First-principles data

Zn$_5$CdS$_6$ (space group No. 156) by DFT-PBEsol => volume per atom 20.1 A^3/atom
Au$_3$Se$_2$ (space group No. 113) by DFT (r2SCAN) => volume per atom 22.5 A^3/atom
Bi$_4$Se$_3$Te$_3$ (space group No. 6) by PBE+D3(BJ) => volume per atom 30.5 A^3/atom
PtFe (space group No. 221) by WC (remark: not the ground state) => volume per atom 13.8 A^3/atom [observed: PtFe (P4/mmm): volume 13.80 Å³/atom (diffraction)]
Sn$_4$Cu$_2$AuCo (space group No. 156) by DFT (LDA) => volume per atom 18.1 A^3/atom
ZrTiO4 (space group Cmmm), -1.6% biaxial strain in the (100) plane by optB88-vdW => volume per atom 11.5 A^3/atom
MoSi$_7$C$_8$ (space group No. 160), -0.5% strain applied along the [0001] axis by DFT (r2SCAN) => volume per atom 10.6 A^3/atom
zinc-blende TaC by DFT-PBE => volume per atom 13.9 A^3/atom [observed: TaC (Fm-3m): volume 11.04 Å³/atom (diffraction)]
perovskite TaSrNO$_2$, +1.5% (100) biaxial strain by PET-OMat-S (machine-learned potential) => volume per atom 13.5 A^3/atom
TiMnO$_3$-II, -3% (0001) biaxial strain by DFT-PBE => volume per atom 10.5 A^3/atom [observed: unstrained TiMnO3 (R-3): volume 10.89 Å³/atom (diffraction)]
Al$_3$In$_3$PAs$_5$ (space group No. 156) by DFT (r2SCAN) => volume per atom 25.1 A^3/atom
AlIn$_3$P$_4$ (space group No. 8), -1.6% strain applied along the [001] axis by DFT-PBE => volume per atom 24.6 A^3/atom
cubic RuSrO$_3$ (space group No. 221) by DFT-PBE => volume per atom 12.6 A^3/atom [observed: RuSrO3 (Pnma): volume 12.08 Å³/atom (diffraction)]
Bi$_3$Al$_2$In (space group No. 156) by r²SCAN+rVV10 => volume per atom 26.1 A^3/atom
V$_2$TiHfO$_8$ (space group No. 6), +1.6% (010) biaxial strain by PET-OMat-S (machine-learned potential) => volume per atom 18.0 A^3/atom
CsCl-type RuSi (space group No. 221) by SevenNet-0 (machine-learned potential) => volume per atom 12.7 A^3/atom
cubic ZrO2 (space group Fm-3m) by DFT (r2SCAN) => volume per atom 11.0 A^3/atom [observed: volume 11.34 Å³/atom (diffraction)]
TiTaCN (space group No. 123) by DFT-PBE => volume per atom 10.5 A^3/atom
CoFeB$_2$ (space group No. 11), +1% strain applied along the [100] axis by DFT-PBE => volume per atom 7.9 A^3/atom
TiMoN2 (space group P-3m1) by DFT (r2SCAN) => volume per atom 9.8 A^3/atom
PbSi$_5$C$_6$ (space group No. 156), +0.8% (10-10) biaxial strain by PET-MAD-S 1.6 (machine-learned potential) => volume per atom 11.8 A^3/atom
AlGaP$_2$ (space group No. 156) by DFT-PBEsol => volume per atom 20.3 A^3/atom
ScCuO$_2$ (space group No. 123) by PBE+D3(BJ) => volume per atom 10.4 A^3/atom [observed: ScCuO2 (P63/mmc): volume 12.78 Å³/atom (200 K, diffraction)]
zinc-blende ZnSe (space group F-43m), -2% uniaxial strain along [111] by DFT-PBEsol => volume per atom 22.2 A^3/atom [observed: unstrained ZnSe (F-43m): volume 22.55 Å³/atom (diffraction)]
ZrGa2-type Al$_2$Ti, -2.4% strain applied along the [100] axis by MEAM (force field) => volume per atom 16.4 A^3/atom [observed: unstrained Al2Ti (Cmmm): volume 16.09 Å³/atom (diffraction)]
Ni$_3$Pd$_2$Co$_3$ (space group No. 6), +2% (001) biaxial strain by EAM (force field) => volume per atom 12.4 A^3/atom
NaInO (space group No. 123) by rev-vdW-DF2 => volume per atom 17.2 A^3/atom
Sn$_2$S$_3$Te (space group No. 5), at 1.5 GPa by PET-OMAD-S (machine-learned potential) => volume per atom 27.1 A^3/atom
Sn$_2$CGe (space group No. 115) by DFT-PBEsol => volume per atom 21.6 A^3/atom
L11 PtPd (space group R-3m), -1% biaxial strain in the (0001) plane by DFT-PBE => volume per atom 15.3 A^3/atom
rock-salt ZrN by DFT (r2SCAN) => volume per atom 12.1 A^3/atom [observed: volume 11.99 Å³/atom (diffraction)]
ZrGeO$_4$ (space group No. 125) by PBE+U+D3(BJ)-ATM => volume per atom 10.4 A^3/atom [observed: ZrGeO4 (I41/a): volume 10.41 Å³/atom (diffraction)]